Computed values

Within SevenNet-l3i5 (machine-learned potential), Cs4RbAuO2Se [P4/mmm, tetragonal] is found to have a shear modulus (VRH average) of 6.59 GPa, a VRH Young's modulus of 17.82 GPa, a C11 of 33.47 GPa, a C12 of 8.49 GPa, a C13 of 12.55 GPa and a C33 of 51.50 GPa. lanthanum palladium oxide (La2Pd2O7) [Fd-3m, cubic] was studied in PET-MAD-S 1.6 (machine-learned potential), where its shear modulus (VRH average) equals 75.80 GPa, its VRH Young's modulus equals 199.0 GPa, its C11 equals 253.3 GPa, its C12 equals 138.6 GPa, its C44 equals 91.37 GPa and its polycrystalline Poisson's ratio ν (Hill average) equals 0.312. Within PET-OMat-S (machine-learned potential), intermetallic Ag4Pt4Bi [I4/mmm, tetragonal] is found to have a shear modulus (VRH average) of 31.06 GPa, a VRH Young's modulus of 86.06 GPa, a C11 of 172.2 GPa, a C12 of 100.5 GPa, a C13 of 104.9 GPa and a C33 of 160.1 GPa. Sc8B2N2Se3S [C2/m] was studied in PET-OMAD-S (machine-learned potential), where its shear modulus (VRH average) equals 81.25 GPa, its VRH Young's modulus equals 196.6 GPa, its polycrystalline Poisson's ratio ν (Hill average) equals 0.210, its speed of sound (longitudinal, polycrystalline) equals 7.038 km s⁻¹, its polycrystalline shear wave velocity equals 4.264 km s⁻¹ and its Debye temperature from elastic constants equals 559.7 K. Within PET-MAD-S 1.6 (machine-learned potential), intermetallic AgPd2Zn [Fm-3m, cubic] (starting from the I4/mmm structure) is found to have a shear modulus (VRH average) of 25.14 GPa, a VRH Young's modulus of 70.84 GPa, a C11 of 138.1 GPa, a C12 of 125.2 GPa, a C44 of 56.59 GPa and an energy per atom referenced to the Fm-3m structure of -0.31 meV atom⁻¹. gray tin (Sn) was studied in GFN1-xTB (tight binding), where its shear modulus (VRH average) equals 17.86 GPa, its VRH Young's modulus equals 48.66 GPa, its C11 equals 74.51 GPa, its C12 equals 50.90 GPa, its C44 equals 23.57 GPa and its polycrystalline Poisson's ratio ν (Hill average) equals 0.362. Experimentally, it has a C11 of 69 GPa (semiconducting form), a C12 of 29.3 GPa (gray tin, 300 K) and a C44 of 36.2 GPa (gray tin). Experimentally, Sn (I41/amd) has a Poisson's ratio of 0.36. Experimentally, Sn (tetragonal, I41/amd) has a shear modulus of 18.4 GPa. Experimentally, Sn (β, I41/amd) has a Young's modulus of 50 GPa. Within SevenNet-l3i5+D3(BJ) (machine-learned potential), COSe [R3m] (on the lattice of COS) is found to have a shear modulus (VRH average) of 5.19 GPa, a VRH Young's modulus of 13.40 GPa, a C11 of 21.09 GPa, a C12 of 8.80 GPa, a C13 of -0.50 GPa and a C33 of 39.27 GPa. Within GGA-PBEsol, BaSrScFeO6 [F-43m, cubic] (remark: not the ground state) is found to have a shear modulus (VRH average) of 94.58 GPa, a VRH Young's modulus of 237.8 GPa, a C11 of 293.1 GPa, a C12 of 98.40 GPa, a C44 of 92.78 GPa and a highest spin magnetic moment among all atomic sites of 2.185 μB. Within rVV10, P [P2/m] is found to have a shear modulus (VRH average) of 19.09 GPa, a VRH Young's modulus of 48.00 GPa and a polycrystalline Poisson's ratio ν (Hill average) of 0.257. In experiments on P (plastic crystal phase), the shear modulus is 1.8 GPa. In experiments on P (white, I-43m), the Young's modulus is 4.61 GPa and the Poisson's ratio is 0.335. Within MACE-MPA-0 (machine-learned potential), Cs6O2ClBr [Cmmm, orthorhombic] (using the Rb6O2ClBr cell parameters) is found to have a shear modulus (VRH average) of 10.36 GPa, a VRH Young's modulus of 28.05 GPa, a polycrystalline Poisson's ratio ν (Hill average) of 0.353, a speed of sound (longitudinal, polycrystalline) of 3.114 km s⁻¹, a polycrystalline shear wave velocity of 1.483 km s⁻¹ and a Debye temperature from elastic constants of 154.4 K. copper zinc lead sulfide (Cu2ZnPbS4) [Ama2, orthorhombic] was studied in PET-MAD-S 1.6 (machine-learned potential), where its shear modulus (VRH average) equals 20.35 GPa, its VRH Young's modulus equals 54.06 GPa, its polycrystalline Poisson's ratio ν (Hill average) equals 0.328, its speed of sound (longitudinal, polycrystalline) equals 3.857 km s⁻¹, its polycrystalline shear wave velocity equals 1.950 km s⁻¹ and its Debye temperature from elastic constants equals 237.9 K. Within PET-OMat-S (machine-learned potential), cobalt ruthenium nickel silicide (CoRuNi2Si4) [P4mm, tetragonal] is found to have a shear modulus (VRH average) of 66.92 GPa, a VRH Young's modulus of 179.8 GPa, a polycrystalline Poisson's ratio ν (Hill average) of 0.344, a speed of sound (longitudinal, polycrystalline) of 6.449 km s⁻¹, a polycrystalline shear wave velocity of 3.148 km s⁻¹ and a Debye temperature from elastic constants of 460.1 K.